Computed values

When Ni2CuAg3 (Amm2) is calculated with MACE-MPA-0 (machine-learned potential), the bulk modulus is 108 GPa.
We ran DFT (PBE) on K2Sn2AsSb (P3m1, no. 156) and found that its bulk modulus is 22 GPa.
When CdAl2SO3 (R-3m) is calculated with MACE-MPA-0 (machine-learned potential), the bulk modulus is 141 GPa.
When Mg2AuCd (Fm-3m) is calculated with MACE-MPA-0 (machine-learned potential), the bulk modulus is 58 GPa.
When Y2NiPtSb2 (P-4m2) is calculated with SevenNet-l3i5 (machine-learned potential), the bulk modulus is 96 GPa.
We ran DFT (PBE) on Ca4Mg3PbGe4 (P-43m) and found that its bulk modulus is 36 GPa.
When Ta3NbC4 (Pm-3m, no. 221) is calculated with DFT (PBEsol), the bulk modulus is 340 GPa.
We ran SevenNet-l3i5 (machine-learned potential) on MoSn3O8 (Cmmm, no. 65) and found that its bulk modulus is 192 GPa.
When MoSiC2 (P63mc, no. 186) is calculated with PET-OMAD-S (machine-learned potential), the bulk modulus is 211 GPa.
We ran PET-OMat-S (machine-learned potential) on TiFeB2 (Pmn21, no. 31) (remark: not the ground state) and found that its bulk modulus is 217 GPa.
We ran DFT (PBE) on Zn2SO (P-4m2) and found that its bulk modulus is 93 GPa.
We ran DFT (PBEsol) on In2GaAl2As5 (R3m, no. 160) and found that its bulk modulus is 64 GPa.
We ran MACE-MPA-0 (machine-learned potential) on Zr2NbMoC4 (C2/m) and found that its bulk modulus is 313 GPa.
We ran PET-MAD-S 1.6 (machine-learned potential) on rocksalt yttrium mononitride (Fm-3m, no. 225) and found that its bulk modulus is 149 GPa.
When W2Mo2S5Te3 (Cm) is calculated with PET-OMat-S+D3(BJ) (machine-learned potential), the bulk modulus is 47 GPa.
We ran PET-OMat-S (machine-learned potential) on Zr2RuFeSe2 (R3m, no. 160) and found that its bulk modulus is 115 GPa.
When Ga2Al5PAs6 (Cm, no. 8) is calculated with GFN1-xTB (tight binding), the bulk modulus is 64 GPa.
When Mg6SbAs3 (R-3m) is calculated with DFT (PBEsol), the bulk modulus is 48 GPa.
When Al4As3P (P-43m, no. 215) is calculated with GFN1-xTB (tight binding), the bulk modulus is 68 GPa.
As measured, CdTe (F-43m) has a bulk modulus of 42.4 GPa. When CdTe (cadmium telluride) is calculated with DFT (PBE), the bulk modulus is 35 GPa.
When CdZn3S2Se2 (P3m1, no. 156) is calculated with DFT (PBEsol), the bulk modulus is 65 GPa.
When Cs2Y2Hg2Se3S3 (Cm) is calculated with MACE-MPA-0 (machine-learned potential), the bulk modulus is 24 GPa.
We ran MACE-MPA-0 (machine-learned potential) on InGa3PAs2Sb (Pm) and found that its bulk modulus is 52 GPa.
When rock-salt YP (Fm-3m) is calculated with SevenNet-0 (machine-learned potential), the bulk modulus is 88 GPa.
We ran SevenNet-0 (machine-learned potential) on TaSiC2 (P3m1, no. 156) and found that its bulk modulus is 206 GPa.
We ran PET-MAD-S 1.6 (machine-learned potential) on Ga2BAl3N6 (P31m, no. 157) and found that its bulk modulus is 207 GPa.
We ran rev-vdW-DF2 on NbWTe4 (P-6m2, no. 187) and found that its bulk modulus is 40 GPa.
We ran DFT (PBE) on cubic perovskite barium ruthenate (Pm-3m, no. 221) and found that its bulk modulus is 152 GPa.
We ran DFT (PBEsol) on half-Heusler TiNiSi and found that its bulk modulus is 171 GPa.
When Cd5S3Te2 (I-4m2) is calculated with Stillinger-Weber (force field), the bulk modulus is 51 GPa.
We ran PET-MAD-S 1.6 (machine-learned potential) on W3Ge2Si4 (C2/m, no. 12) and found that its bulk modulus is 190 GPa.
When NbTe4 (niobium tetratelluride) (P4/mcc, no. 124) is calculated with PET-OMat-S (machine-learned potential), the bulk modulus is 27 GPa.